Calculated properties

Compound & Space group & Case & lab value & Functional & Result \\
\hline
lithium nitrate & R-3c & +1.5% axial strain along [1-100] at fixed cross-section & - & SCAN & average electron effective mass 4.21 m_0 \\
WSnSSe2Te & P3m1 & - & - & r2SCAN+rVV10 & volume per atom 23.7 Å^3/atom \\
TaNbI6Br2 & C2 & -1.5% uniaxial strain along [010] & - & HSE06+D3 & calculated VBM–CBM gap 0.77 eV \\
MgAl$_{2}$Ga & I-4m2 & - & - & GGA-PBEsol & N(E) within ~0.2 eV of E$_{F}$ 0.364 states/eV per atom; Fermi-surface average of v$_{F}$ 12.33 10⁵ m/s \\
CaZnPH & R-3m & - & - & GGA-PBEsol & average electron effective mass 0.42 m_0 \\
Ba$_{2}$BiBr & R-3m & - & - & HSE06 hybrid DFT & stiffness matrix element C33 23.46 GPa; stiffness matrix element C44 12.35 GPa; Poisson's ratio ν$_{H}$ in the Hill approximation 0.260; polycrystalline longitudinal sound velocity 2.565 km s⁻¹; transverse elastic wave velocity in the polycrystal 1.461 km s⁻¹; θ$_{D}$^el 137.1 K \\
φ-AgIn2 & I4/mcm & +0.75% uniaxial strain along [001] & unstrained AgIn2 (C16, I4/mcm): band gap = 0 eV (a metal, no gap) & HISS & calculated VBM–CBM gap 0.00 eV \\
Na2BaSiSe4 & I-42m & - & - & HSE06 hybrid DFT & calculated direct band gap 3.224 eV \\
CoNiCu & P3m1 & - & - & PBEsol+DMFT & largest local d moment surviving at long times in the paramagnet 0.923 μB; highest instantaneous on-site magnetic moment of the d electrons 1.631 μB; quasiparticle mass enhancement 1/Z 2.321 \\
Pb$_{3}$SnSeTe$_{2}$S & Pmm2 & biaxial ε$_{∥}$ = -1.6%, (001) plane & - & GGA-PBEsol & strain energy per atom 4.183 meV/atom; ⟨σ$_{∥}$⟩ (tension positive) -1.486 GPa \\
α-Li$_{3}$N & - & biaxial ε$_{∥}$ = -2%, (0001) plane & unstrained Li3N (P6/mmm): static permittivity = 6 (along c, infrared reflectivity) & GGA-PBEsol & static dielectric constant κ 10.6 \\
MgSc$_{5}$Cu$_{3}$Ni$_{3}$ & Imm2 & - & - & vdW-DF-cx & N(E) within ~0.4 eV of E$_{F}$ 0.667 states/eV per atom \\
La$_{2}$BiTe & Fddd & - & - & r2SCAN+SOC & N(E) within ~0.4 eV of E$_{F}$ 0.526 states/eV per atom \\
Zr$_{2}$TiSn$_{2}$Se$_{10}$ & P3m1 & -0.8% [1-100] uniaxial strain & - & PET-MAD-S 1.6+D3(BJ) (machine-learned potential) & volume per atom 24.9 Å^3/atom \\
NbMo5N3 & P3m1 & - & - & PET-OMAD-S (machine-learned potential) & volume per atom 11.9 Å^3/atom \\
CrTi$_{2}$HfC$_{2}$N$_{2}$ & Cm & Cm-type order, 58% pairs of dissimilar atoms & - & GGA-PBEsol & net magnetic moment μ 0.27 μ_B/atom \\